1. Xe (P6_3/mmc, no. 194), at 2 GPa: DD-r2SCANH calculated smallest direct gap 9.411 eV; vs measured: Xe (Fm-3m) at ambient pressure: band gap = 9.3 eV (exciton series limit in absorption and reflection)
2. GeSSe (P6_3mc, no. 186): LDA shear modulus (Hill average) 20.99 GPa, Young's modulus (Hill average) 53.94 GPa, elastic constant C11 128.8 GPa, elastic constant C12 55.84 GPa, elastic constant C13 29.61 GPa, elastic constant C33 26.59 GPa
3. FeB-type HfSi: r2SCAN bulk modulus 163 GPa
4. PbTiH4 (R-3m, no. 166): RPA@r2SCAN (remark: doubtful: it includes the strain energy of another functional's geometry) formation energy 0.2 eV/atom